DFT (r2SCAN) gives the (110) face of Ir-In compound IrIn2 in Fm-3m, cubic (11.2 Å thin film) a work function of 4.38 eV.
rVV10 gives beryllium-site gold (Au_Be) in ordered Na0.5Li0.5BeP in P-3m1, trigonal (substituted fraction x = 1/8) (remark: doubtful: it includes the strain energy of another functional's geometry) a substitution energy of 1.36 eV.
HSE12s gives the (001) face of calcium lanthanum silver telluride CaLaAgTe3 in P21/m, monoclinic (9.5 Å thin film) an ionization energy of 5.39 eV.
DFT (r2SCAN) gives a neutral missing aluminum atom (V_Al) (7-fold site) in Ca-Y-Cu-Al compound CaY2Cu2Al7 in C2/m, monoclinic (36 atoms/cell) a mean outward shift of the defect site's first shell of neighbours of -0.015 Å and a largest shift of a host atom of 0.051 Å.
r2SCAN+rVV10 predicts that zinc-site manganese (Mn_Zn) in zinc-blende ZnS (substituted fraction x = 1/16) has a net spin moment of the cell of 5 μB and a largest spin moment on one atom of 4.305 μB.
HISS predicts that the (100) face of Sr-Mg-In-Sn compound SrMg2InSn in I4mm, tetragonal (7.0 Å thin film) has a computed band gap of 0.00 eV.
MS-PBEl predicts that selenium-site tellurium (Te_Se) in Ti3NSe in Cmcm, orthorhombic (substituted fraction x = 1/6) has a density of states within about 0.4 eV of the Fermi level of 0.608 states/eV per atom.
LC-ωPBE predicts that ordered Ag2Si0.5Ge0.5SeTe2 in Cm, monoclinic has a computed band gap of 5.28 eV.
PET-OMat-S (machine-learned potential) gives the (101) surface of Y5NiAu4 in P4/mmm (6.9 Å film) a surface energy of 0.97 J/m2.
Experimentally, BaSbO3 (breathing-distorted cubic perovskite, Fm-3m) has a smallest direct gap of 2.54 eV (powder, 300 K, diffuse reflectance spectroscopy). evGW0@r2SCAN predicts that BaSbO3 in R-3, rhombohedral has a computed band gap of 1.68 eV.
PBEsol+DMFT gives Mn10B4GaGe in I422, tetragonal a largest lasting moment of a d shell in the paramagnet of 1.740 μB and a largest instantaneous moment of a d shell of 2.557 μB.
MVS gives the Pb7Se6Te(001) surface in C2/m, monoclinic (9.6 Å thin film) an electron affinity of 3.22 eV.